| compound | space group | system | functional | result | measured |
|---|---|---|---|---|---|
| Li3Sb | Fm-3m | - | GLLB-SC | harmonic mean of the directional hole effective masses 0.317 mₑ | - |
| half-Heusler IrMnSb | F-43m, No. 216 | +1.5% biaxial strain in the (111) plane | GGA-PBEsol | atomic volume 19 Å³/atom | - |
| Mg2CdZnO4 | Pm | -0.8% biaxial strain in the (001) plane | AM05 | CBM effective mass 0.25 mₑ | - |
| MgO | Fm-3m, No. 225 | at 3 GPa | rigid-ion Morse (force field) | atomic volume 9 Å³/atom | MgO (Fm-3m) at ambient pressure: volume 9.34 Å³/atom (diffraction) |
| Cs2LuTa2O8 | P4/mmm | - | GGA-PBE | ΔEf -2.4 eV/atom | - |
| NbS2 | P63/mmc, No. 194 | - | LDA | DOS within ~0.2 eV of EF 0.851 states/eV per atom | - |
| Zr2CN | R-3m, No. 166 | - | PET-OMat-S (machine-learned potential) | energy relative to the Fmmm phase 0.340 meV/atom | - |
| AgInCuSn | Pm, No. 6 | - | WC | DOS within ~0.2 eV of EF 0.350 states/eV per atom | - |